Simulation summary

According to PBEsol, CrPt5 (space group P4/mmm) (+1% biaxial strain in the (001) plane) has a volume of 14.5 Å³ per atom.

At the r2SCAN+D3(BJ)-ATM+SOC level, C4H8I4Sn (space group P-421c) shows a volume of 18.9 Å³ per atom. In experiments on C4H8I4Sn (P-421c), the volume is 19.25 Å³/atom (298 K, diffraction).

According to rigid-ion Morse (force field), MgZnO2 (space group P3m1) has a volume of 11.8 Å³ per atom.

At the vdW-DF level, FeIr3 (space group Pm-3m) shows a volume of 14.6 Å³ per atom.

At the PBEsol level, Cu3AsSeS3 (space group Amm2) shows a volume of 18.7 Å³ per atom.

According to r2SCAN, Sc2ZrNiCu2Ga3 (space group Imm2) has a volume of 15.9 Å³ per atom.

At the r2SCAN level, Pt5Ti2Al7 (space group Cmmm) shows a volume of 14.7 Å³ per atom.

At the HSE06 level, Al3B3Sb4As2 (space group P3m1) (-2.4% biaxial strain in the (0001) plane) shows a volume of 20.8 Å³ per atom.

At the PET-MAD-S 1.6 (machine-learned potential) level, cubic perovskite PbMoO3 shows a volume of 12.7 Å³ per atom.

At the PBEsol level, ordered Ga0.8Al0.2As (space group I-4) shows a volume of 23.0 Å³ per atom.

At the PBEsol level, karelianite (vanadium(III) oxide) (-1% biaxial strain in the (11-20) plane) (remark: doubtful) shows a volume of 9.3 Å³ per atom. When unstrained V2O3 (R-3c) is measured, the volume is 9.91 Å³/atom (diffraction).

At the MACE-MPA-0 (machine-learned potential) level, Os2Fe4GaSn (space group Amm2) shows a volume of 13.8 Å³ per atom.

At the PET-MAD-S 1.6 (machine-learned potential) level, Sn5Pb3Si2 (space group Imm2) shows a volume of 33.8 Å³ per atom.

According to HSE06, TaMnNiRh (space group I-4m2) (remark: doubtful: it relaxed to a cell whose proportions differ from the given one's by over 8%) has a volume of 14.2 Å³ per atom.

According to r2SCAN+D3(BJ), C5H5NO3 (space group Pnma) (at 1 GPa) has a volume of 9.0 Å³ per atom. Experiment gives C5H5NO3 (Pnma) at ambient pressure a volume of 10.29 Å³/atom (293 K, diffraction).

At the r2SCAN level, Ba3Ga4Ge2 (space group C2/m) (+1.5% biaxial strain in the (001) plane) shows a volume of 28.8 Å³ per atom.

According to MACE-MPA-0 (machine-learned potential), orthorhombic inverse perovskite Sr3SiO (-1.2% biaxial strain in the (001) plane) has a volume of 25.2 Å³ per atom. In the lab, unstrained Sr3SiO (Pnma) shows a volume of 25.54 Å³/atom (diffraction).

At the PBEsol level, In6N3As2Sb (space group Cm) shows a volume of 21.8 Å³ per atom.

At the PBEsol level, Al8As3Sb5 (space group R3m) shows a volume of 26.9 Å³ per atom.

At the r2SCAN level, Fe2Pt5Zn (space group I4/mmm) shows a volume of 14.4 Å³ per atom.

At the PBEsol level, Pb3CdTe4 (space group R-3m) (+2.4% biaxial strain in the (0001) plane) shows a volume of 32.3 Å³ per atom.

According to HSE06+D3(BJ), AlSBr (space group P21/m) has a volume of 25.4 Å³ per atom.

At the r2SCAN+D3(BJ) level, C13H10N4O5 (space group C2) shows a volume of 9.5 Å³ per atom. Measurements on it find a volume of 9.89 Å³/atom (120 K, diffraction).

At the HISS+SOC level, Nb8CuNi3 (space group C2/m) shows a volume of 15.3 Å³ per atom.

According to PBEsol, Ba2PbSn2O7 (space group I4/mmm) (at 10 GPa) has a volume of 14.1 Å³ per atom.

According to GFN1-xTB (tight binding), Nb15Co (space group Cmmm) (-0.8% uniaxial strain along [010]) has a volume of 18.4 Å³ per atom.

According to PBEsol, Tl2Cu2ZrSe4 (space group C2/m) (+1% biaxial strain in the (001) plane) has a volume of 22.7 Å³ per atom.

According to BEEF-vdW, Ta3Ru2CN4 (space group P3m1) has a volume of 10.9 Å³ per atom.

At the r2SCAN level, Ta5Al (space group C2/m) shows a volume of 17.8 Å³ per atom.

At the PBEsol level, RhCo3 (space group P-6m2) (-0.5% uniaxial strain along [0001]) shows a volume of 11.4 Å³ per atom.

According to HSE03, ordered MnCoPdGa0.5Al0.5 (space group P-4m2) has a volume of 13.9 Å³ per atom.

At the PET-OMat-S (machine-learned potential) level, Zr3Pt2NiSi3 (space group Imm2) shows a volume of 18.2 Å³ per atom.